Calculated properties

## MgCoAlO4 (P4122, #91)
r²SCAN results
E_form: -2.55 eV per atom

## CrPO4 (C2/m, #12)
r²SCAN results
E_form: -2.38 eV per atom

## Ti3Ge7WTcF32 (Cm, #8)
r2SCAN+U+rVV10 results
E_form: -2.67 eV per atom

## BiHfTaO6 (P312, #149)
r²SCAN results
E_form: -2.81 eV per atom

## Ca3OBr6 (P-3, #147)
r2SCAN+rVV10 results
E_form: -2.07 eV per atom

## Pt2GaSi (P21/m)
r²SCAN results
E_form: -0.75 eV per atom

## YAl3 (P63/mmc, #194)
r²SCAN results
E_form: -0.46 eV per atom

## CsRbSc4Hf6N12 (P2/m, #10)
GGA-PBEsol results
E_form: -1.73 eV per atom

## LiFeO2 (Pna21)
r2SCAN+U results
E_form: -1.94 eV per atom
experiment: LiFeO2 (alloy, Fm-3m): formation enthalpy -750.7 kJ/mol (solution calorimetry)

## LiMgCd2ZnInS6 (P2/m)
r2SCAN+rVV10 results
E_form: -1.00 eV per atom

## ScTiRu4Al4 (Cmmm, #65)
r²SCAN results
E_form: -0.76 eV per atom

## VAsO4 (P213, #198)
r²SCAN results
E_form: -1.98 eV per atom